Computed values

We ran r2SCAN meta-GGA on Ba2SrMoO6 (Fm-3m) (remark: doubtful) and found that its directional harmonic mean hole mass ⟨1/m<sub>h</sub>*⟩⁻¹ is 1.978 m_0.

We ran HSE06 hybrid DFT on tetragonal Ru<sub>3</sub>Al<sub>2</sub>Si (P4/mmm, tetragonal) (remark: without LO-TO splitting) and found that its highest Γ-point phonon frequency is 407 cm-1.

When L12 Au<sub>3</sub>Cu is calculated with r2SCAN meta-GGA, the V/N is 16.1 Å³ per atom. In experiments on Au3Cu (Pm-3m), the volume is 17.07 Å³/atom (diffraction).

When trigonal BiLaO6Zr (P312) is calculated with DFT-LDA, the calculated smallest valence-to-conduction band gap at the same k-point is 2.120 eV.

We ran GAM on monoclinic ZnBr<sub>3</sub> (C2, monoclinic) (remark: without LO-TO splitting) and found that its highest Γ-point phonon frequency is 198 cm-1.

When orthorhombic Ni<sub>2</sub>PdInSn<sub>2</sub> (Imma, orthorhombic) is calculated with r2SCAN meta-GGA, the mean nearest-neighbour (NN) distance of palladium for a coordination number of 10 is 2.706 Å.

We ran PET-MAD-S 1.6 (machine-learned potential) on orthorhombic KNa<sub>2</sub>ZnH<sub>5</sub> (Immm, orthorhombic) ((001)-plane biaxial strain: -1.5%) and found that its V/N is 12.4 Å³ per atom.

When orthorhombic Ba<sub>5</sub>OSe<sub>4</sub> (Immm, orthorhombic) is calculated with GGA-PBEsol, the directional harmonic mean hole mass ⟨1/m<sub>h</sub>*⟩⁻¹ is 0.507 m_0.

We ran PET-MAD-S 1.6 (machine-learned potential) on Ti6CN5 (P-31m) and found that its E<sub>form</sub> is -1.72 eV per atom.

When tetragonal CuIn<sub>3</sub>P<sub>2</sub>S<sub>2</sub> (P-4m2, tetragonal) is calculated with GGA-PBEsol, the B<sub>0</sub> is 70 GPa.

When monoclinic Ba<sub>2</sub>N<sub>2</sub>H (C2/c, monoclinic) is calculated with BEEF-vdW, the V/N is 21.6 Å³ per atom.

We ran HSE06 hybrid DFT on monoclinic In<sub>4</sub>Al<sub>2</sub>AsPSb<sub>4</sub> (C2, monoclinic) (under 2 GPa) and found that its longest In–X distance (X = first-shell neighbor) is 2.766 Å and its dilatation ΔV/V is -3.387 %.

We ran HISS on TaV<sub>2</sub> Laves phase (Fd-3m, cubic) (-2% uniaxial strain parallel to [110]) and found that its V/N is 14.6 Å³ per atom. Experiment gives unstrained TaV2 (Fd-3m) a volume of 15.29 Å³/atom (diffraction).

We ran DSH on tetragonal CsRb<sub>2</sub>KS<sub>2</sub> (P-4m2, tetragonal) (+1.2% uniaxial strain parallel to [100]) and found that its calculated energy band gap is 4.35 eV.

When cubic V<sub>6</sub>Sn<sub>2</sub>O (Fm-3m, cubic) is calculated with GGA-PBEsol (remark: doubtful: the cell is unstable against strain in DFT), the elastic stiffness constant C<sub>11</sub> is -26.57 GPa, the elastic stiffness constant C<sub>12</sub> is 296.2 GPa and the elastic stiffness constant C<sub>44</sub> is 46.00 GPa.

We ran M06-SX on orthorhombic Mg<sub>2</sub>Cd<sub>2</sub>ZnTe<sub>5</sub> (Imm2, orthorhombic) and found that its calculated smallest valence-to-conduction band gap at the same k-point is 2.314 eV.

When hexagonal ZrNbAlC (P6<sub>3</sub>mc, hexagonal) is calculated with MACE-MPA-0 (machine-learned potential), the lowest optical phonon frequency at Γ (imaginary shown as negative) is 68.65 cm-1.

We ran r2SCAN+D3(BJ) on trigonal Sn<sub>3</sub>S<sub>2</sub>Se<sub>4</sub> (P-3m1, trigonal) (remark: without LO-TO splitting) and found that its highest Γ-point phonon frequency is 328 cm-1.

We ran DFT-LDA on KBaSrO6I (R3) (remark: doubtful: it includes the strain energy of another functional's geometry) and found that its E<sub>form</sub> is -2.09 eV per atom.

We ran vdW-DF2 on Cs2PtF6 (Fm-3m) and found that its V/N is 21.2 Å³ per atom.

When tetragonal Cd<sub>2</sub>SnGeP<sub>4</sub> (I-4, tetragonal) ((100)-plane biaxial strain: +3.6%) is calculated with revTPSS, the calculated smallest valence-to-conduction band gap at the same k-point is 0.433 eV.

When rhombohedral Ca<sub>2</sub>Co<sub>3</sub>Pt (R-3m, rhombohedral) is calculated with MACE-MPA-0 (machine-learned potential), the lowest optical phonon frequency at Γ (imaginary shown as negative) is 67.11 cm-1.

When SrAuO2 (R-3m) is calculated with HSE06 hybrid DFT, the calculated energy band gap is 0.00 eV.

We ran HSE06 hybrid DFT on orthorhombic TaMoAu (Cmmm, orthorhombic) and found that its N(E) within ~0.4 eV of E<sub>F</sub> is 0.459 states/eV per atom and its highest Γ-point phonon frequency of the simulation cell is 253.6 cm-1.